Simulation summary

Compound, Space group, Case, Theory, Remark, Result, measured
trigonal AlIn5N6, "P3m1, No. 156", -, r2SCAN, -, volume 14.8 Å³ per atom, -
rhombohedral In3ScS6, "R-3, No. 148", -, vdW-DF-cx, -, hole mass (harmonic mean over directions) 0.902 m_e, -
GaNbCN, P-6m2, -, TPSS, doubtful: it includes the strain energy of another functional's geometry, formation energy -0.14 eV per atom, -
rhombohedral GaYO3, "R3c, No. 161", -, MACE-MPA-0 (machine-learned potential), without LO-TO splitting, highest zone-center phonon 642 cm⁻¹, -
monoclinic ZrHf3O2, "C2/m, No. 12", -, HSEsol, -, density of states within about 0.4 eV of the Fermi level 0.252 states/eV per atom, -
monoclinic Si3Ge4, "C2/m, No. 12", -, sX-LDA, -, computed smallest direct gap 1.168 eV, -
SnGe6Se3Te4, R3m, +1.5% biaxial strain in the (0001) plane, r2SCAN+rVV10, -, lattice constant a 4.170 Å; lattice constant c 73.08 Å; density 5.893 g/cm³; mean distance to the nearest neighbour 2.799 Å; shortest distance from Se to its first shell of neighbours 2.706 Å; longest distance from Se to its first shell of neighbours 3.105 Å, -
tetragonal Lu4SbSe3, "I4/mmm, No. 139", -, HSE06, -, density of states within about 0.2 eV of the Fermi level 0.363 states/eV per atom; shear modulus (Hill average) 41.32 GPa; Young's modulus (Hill average) 106.2 GPa; elastic constant C11 199.5 GPa; elastic constant C12 24.16 GPa; elastic constant C13 21.58 GPa, -
orthorhombic cadmium zirconate, "Pnma, No. 62", -, r2SCAN, -, volume 12.7 Å³ per atom, -
CuZn2P2O8, P-1, -, MACE-MPA-0 (machine-learned potential), -, lowest optical phonon at the zone centre (negative if imaginary) 101.3 cm⁻¹, -
hexagonal CaBaPH, "P6_3mc, No. 186", -, optB88-vdW, -, formation energy -1.10 eV per atom, -
tetragonal Cu8Pd, "I4/mmm, No. 139", -1.2% uniaxial strain along [001], GFN1-xTB (tight binding), -, volume 13.9 Å³ per atom, -
TaSi2, C2/m, -, r2SCAN, -, volume 16.3 Å³ per atom, TaSi2 (P6422): volume 14.47 Å³/atom (diffraction)
monoclinic Cd2PbK2Te4, "C2/m, No. 12", -, HSE06, -, lattice constant a 17.29 Å; lattice constant b 4.629 Å; lattice constant c 8.643 Å; density 5.207 g/cm³; mean distance to the nearest neighbour 3.050 Å; β of the conventional cell 109.7 °, -
tetragonal V3As2, "P4/m, No. 83", -, r2SCAN, doubtful, density of states within about 0.4 eV of the Fermi level 0.596 states/eV per atom; spin polarisation near the Fermi level 9.32 %; largest spin moment on one atom 1.954 μB, -
tetragonal vanadium digermanide, "I4/mmm, No. 139", -, r2SCAN, -, volume 14.5 Å³ per atom, -
trigonal PtSnTi2S8, "P3m1, No. 156", -1.6% biaxial strain in the (0001) plane, evGW0@r2SCAN, -, computed band gap 1.16 eV, -
hexagonal GaNiTi4N2, "P-6m2, No. 187", -1% uniaxial strain along [1-100], r2SCAN, -, lattice constant a 2.953 Å; lattice constant c 12.97 Å; density 5.857 g/cm³; mean distance to the nearest neighbour 2.219 Å; shortest distance from Ga to its first shell of neighbours 2.764 Å; longest distance from Ga to its first shell of neighbours 2.983 Å, -
tetragonal RuFeV2Ta4, "P4/mmm, No. 123", -, PBEsol, -, formation energy -0.21 eV per atom, -
beta-lithium orthophosphate, -, -3% uniaxial strain along [100], TPSSh, -, computed smallest direct gap 7.412 eV, "unstrained Li3PO4 (γ, Pnma): band gap 8.0 eV (single crystal)"
alpha-AgSbS2, C2/c, -, r2SCAN, -, lattice constant a 12.78 Å; lattice constant b 4.619 Å; lattice constant c 13.26 Å; density 5.045 g/cm³; mean distance to the nearest neighbour 2.455 Å; β of the conventional cell 98.68 °, "a = 12.859, c = 13.227 Å (295 K, powder XRD, on the paper's own axes), density 5.25 g/cm³ (miargyrite)"
trigonal Y2S2Te, "P-3m1, No. 164", -, PET-OMat-S (machine-learned potential), -, formation energy -1.87 eV per atom, -
Nb3Ru4Pt, I4/mmm, -, PBEsol, -, density of states within about 0.2 eV of the Fermi level 0.704 states/eV per atom; shear modulus (Hill average) 88.69 GPa; Young's modulus (Hill average) 239.0 GPa; elastic constant C11 429.3 GPa; elastic constant C12 141.3 GPa; elastic constant C13 221.9 GPa, -
orthorhombic Mn5Au6, "Immm, No. 71", at 8 GPa, PBEsol, -, magnetic moment 0.36 μB per atom, -
monoclinic CoAgI4, "C2, No. 5", -, PET-OMat-S (machine-learned potential), -, volume 40.7 Å³ per atom, -
monoclinic NbOBrI2, "C2/m, No. 12", -, r2SCAN+D3(BJ), -, hole mass (harmonic mean over directions) 1.092 m_e, -
rhombohedral GaHf2C, "R3m, No. 160", at 8 GPa, SCAN+rVV10, -, mean Fermi velocity 6.272 10⁵ m/s, -
Nb2S3Te, -, "freestanding sheet, -1.6% uniaxial strain along a shortest lattice vector", HSE06, -, computed band gap 0.00 eV, -
hexagonal VTiAs, "P-62m, No. 189", -, r2SCAN, -, volume 15.1 Å³ per atom, -
PtGe, P63/mmc, -, HSE06, -, density of states within about 0.2 eV of the Fermi level 0.302 states/eV per atom, -
orthorhombic Cu4Au5Pd, "Cmmm, No. 65", -, PBEsol+DMFT, -, largest lasting moment of a d shell in the paramagnet 0.000 μB; largest instantaneous moment of a d shell 0.591 μB; mass enhancement of the quasiparticles 1.002, -
trigonal NiMnSe2O8, "P-3m1, No. 164", -, MACE-MPA-0 (machine-learned potential), not the ground state; without LO-TO splitting, highest zone-center phonon 915 cm⁻¹, -